Computed values

Compound, Symmetry, System, measured, Method, Calculated band gap [eV]
C4H5BrClN3, "P-1, No. 2", +1.5% (001) biaxial strain, -, r2SCAN+D3(BJ), 2.65
LaSF, P4/nmm, +0.5% biaxial strain in the (001) plane, "unstrained LaSF (P4/nmm): band gap 2.71 eV (powder, diffuse reflectance)", GGA-PBEsol, 1.32